crystal	space group	system	functional	cell volume per atom [A^3/atom]	measured
Fe7Pt8Ni	Cmmm, orthorhombic	-1% biaxial strain in the (001) plane	EAM (force field)	12.7	-
antiperovskite Ca3PbO	Pm-3m, cubic	-	PET-MAD-S 1.6 (machine-learned potential)	22.7	volume 22.77 Å³/atom (diffraction)